Computed values

With G0W0 with the Bethe-Salpeter equation (from r²SCAN), we obtain for Bi2Ga4O9 [Pbam] a theoretical optical band gap (G0W0-BSE) of 4.52 eV, a lowest G₀W₀-BSE excitation energy at Q = 0 of 4.55 eV and a theoretical binding energy of the exciton associated with the optical gap of 0.42 eV. Experiment gives Bi2Ga4O9 (Pbam) a band gap of 2.75 eV (powder).
With G0W0 with the Wannier-Mott model (from r²SCAN), we obtain for In2S3 [I41/amd] (remark: with the binding by the Wannier-Mott model) a theoretical optical band gap (G0W0-BSE) of 2.01 eV. Experiment gives it a band gap of 2.0 eV (beta, tetragonal, single crystal, optical absorption).
Calculations on ZnAg₂SiTe₄ [I-4] with G0W0 with the Wannier-Mott model (from r²SCAN) (remark: with the binding by the Wannier-Mott model) yield a theoretical optical band gap (G0W0-BSE) of 1.67 eV and a lowest G₀W₀-BSE excitation energy at Q = 0 of 1.67 eV.
With G0W0 with the Bethe-Salpeter equation (from r²SCAN), we obtain for Zr₂MgO₅ [Cmcm] (remark: estimated for the indirect exciton, with the direct one at 6.01 eV) a theoretical optical band gap (G0W0-BSE) of 5.89 eV.
With G0W0 with the Bethe-Salpeter equation (from r²SCAN), we obtain for orthorhombic Ba₂SiO₄ [Pnma] a theoretical optical band gap (G0W0-BSE) of 6.87 eV, a lowest G₀W₀-BSE excitation energy at Q = 0 of 6.87 eV and a theoretical binding energy of the exciton associated with the optical gap of 0.61 eV.
Calculations on ordered Sn₀.₅Ge₀.₅O₂ [I4₁md] with G0W0 with the Wannier-Mott model (from r²SCAN) (remark: with the binding by the Wannier-Mott model) yield a theoretical optical band gap (G0W0-BSE) of 3.37 eV and a lowest G₀W₀-BSE excitation energy at Q = 0 of 3.37 eV.
With G0W0 with the Bethe-Salpeter equation (from r²SCAN), we obtain for ilmenite NaBiO3 [R-3] (remark: estimated for the indirect exciton, with the direct one at 2.90 eV) a theoretical optical band gap (G0W0-BSE) of 2.76 eV. Measurements on it find a band gap of 2.6 eV.
Calculations on Zr₃Sr₄O₁₀ [Pbca] with G0W0 with the Bethe-Salpeter equation (from r²SCAN) yield a theoretical optical band gap (G0W0-BSE) of 5.38 eV, a lowest G₀W₀-BSE excitation energy at Q = 0 of 5.44 eV and a theoretical binding energy of the exciton associated with the optical gap of 0.55 eV.
Calculations on InMg₂SbO₆ [R3] with G0W0 with the Bethe-Salpeter equation (from r²SCAN) (remark: estimated for the indirect exciton, with the direct one at 4.55 eV) yield a theoretical optical band gap (G0W0-BSE) of 4.44 eV.